[PBE] hexagonal MoTaN₂ (P6₃/mmc, no. 194): volume = 10.5 Å3/atom
[SevenNet-0 (machine-learned potential)] NiAgIn4 (I422): elastic modulus C11 = 65.10 GPa, elastic modulus C12 = 56.77 GPa, elastic modulus C13 = 50.45 GPa, elastic modulus C33 = 70.15 GPa, elastic modulus C44 = -1.49 GPa
[PBE] monoclinic Cr₃Se₄, under uniaxial strain of -0.8% in the [010] direction: largest Se–ligand distance in the first coordination shell = 2.649 Å, mean transverse strain ε_trans = 0.225 %
[GW (G0W0 from PBE)] cubic Ba₂SnTiO₆ (Fm-3m, no. 225): calculated Eg (direct) = 4.312 eV
[r2SCAN+rVV10] monoclinic WMo₃S₅Se₃ (Pm, no. 6), under uniaxial strain of +3% in the [010] direction: calculated bandgap energy = 0.80 eV
[HSE06@PBE] orthorhombic HfZr₂O₆ (Immm, no. 71), under an applied pressure of 16 GPa: calculated Eg (direct) = 5.769 eV
[optB86b-vdW] orthorhombic Au₂AgSn (Amm2, no. 38): average DOS within approximately ±0.2 eV of the Fermi level = 0.291 states/eV per atom
[PBEsol] tetragonal W₃MoO₁₂ (I4mm, no. 107), (100) in-plane biaxial strain of +1.5%: volume = 14.3 Å3/atom
[HSE03] rhombohedral BiSbSe₂Te (R3m, no. 160): calculated Eg (direct) = 0.592 eV; vs experiment: BiSbSe2Te (alloy, R-3m): band gap = 0.26 eV (5 K, onset of infrared transmittance)
[GFN1-xTB (tight binding)] monoclinic HfTi₇N₈ (P2/m, no. 10), (100) in-plane biaxial strain of -0.5%: volume = 9.2 Å3/atom
[PBE] CaCl2-type calcium bromide: ⟨ε∞⟩ = 3.283, polarization-averaged long-wavelength refractive index = 1.812
[PBEsol] beta-zinc pyrovanadate, (010) in-plane biaxial strain of +3%: largest Zn–ligand distance in the first coordination shell = 2.368 Å, out-of-plane strain normal to (010) = -3.528 %
[PBE] tetragonal GeGa₂S₄ (I-4m2, no. 119): enthalpy of formation = -0.30 eV atom⁻¹
[HSEsol] cubic NaCaIn₃P₄ (P-43m, no. 215), same cell size and shape as NaSrIn₃P₄: calculated Eg (direct) = 0.841 eV
[PBEsol] monoclinic K₂TaNbO₆ (Pm, no. 6), (001) in-plane biaxial strain of -4.5%: calculated Eg (direct) = 2.572 eV
[MACE-MPA-0 (machine-learned potential)] orthorhombic Ta₁₀Ge₅Si (Fmm2, no. 42), (001) in-plane biaxial strain of +2.4%: volume = 16.9 Å3/atom
[PET-OMat-S (machine-learned potential)] trigonal Pt₃Ni₅Si₄ (P3m1, no. 156), (10-10) in-plane biaxial strain of +1.5%: E_strain = 3.462 meV atom⁻¹, mean biaxial stress (tension positive) = 2.827 GPa
[LDA] trigonal AuSbAsBr (P3m1, no. 156), under an applied pressure of 2 GPa: average DOS within approximately ±0.4 eV of the Fermi level = 0.475 states/eV per atom
[HSE06] cubic RuFe (Pm-3m, no. 221): maximum local spin moment = 3.513 Bohr magnetons
[PBEsol] LaLuAl2O6 (R32): hole effective mass (harmonic mean over directions) = 0.919 m₀
[MACE-MPA-0 (machine-learned potential)] Pd2Pt3 (R-3m): elastic modulus C44 = 44.96 GPa
[PBEsol] rhombohedral Sc₂InGaO₆ (R3, no. 146), under uniaxial strain of +2.4% in the [11-20] direction: conduction-band effective mass = 0.38 m₀
[PBE0] 4H-silicon carbide, (0001) plane strained biaxially by -2.4%, remaining dimensions unchanged: calculated bandgap energy = 3.95 eV; vs experiment: unstrained SiC (4H, P63mc): band gap = 3.26 eV (below 5 K)
[HSE06] tetragonal HfSnO₄ (P-4m2, no. 115), under an applied pressure of 10 GPa: calculated bandgap energy = 3.56 eV
[rev-vdW-DF2] orthorhombic W₃TaS₆Se₂ (Imm2, no. 44): volume = 19.1 Å3/atom
[PBE] ZnSc2S2Se2 (Cmm2): volume = 26.7 Å3/atom
[WC] cubic Si₃Sb₄ (I-43d, no. 220): calculated bandgap energy = 0.00 eV
[LDA] CoCu (P-6m2), -2.4% biaxial strain in the (11-20) plane: net magnetic moment μ = 0.71 μ_B/atom
[PBEsol] monoclinic Nb₂NPO (P2/m, no. 10), same cell size and shape as V₂NPO: average DOS within approximately ±0.2 eV of the Fermi level = 0.447 states/eV per atom
[MACE-MPA-0 (machine-learned potential)] rhombohedral CSi₅N₈ (R-3m, no. 166): polycrystalline shear modulus in the Voigt-Reuss-Hill approximation = 166.5 GPa, Hill-averaged Young's modulus = 420.4 GPa, elastic modulus C11 = 623.8 GPa, elastic modulus C12 = 153.9 GPa, elastic modulus C13 = 106.5 GPa, elastic modulus C33 = 671.8 GPa
[LDA] trigonal AuCu₂ (P-3m1, no. 164), under uniaxial strain of -1% in the [0001] direction (remark: without LO-TO splitting): highest optical phonon frequency at Γ = 254 cm-1
[LDA] α-quartz silica, (0001) in-plane biaxial strain of +1%: volume = 12.0 Å3/atom; vs experiment: unstrained SiO2 (P3221): volume = 12.54 Å³/atom (diffraction)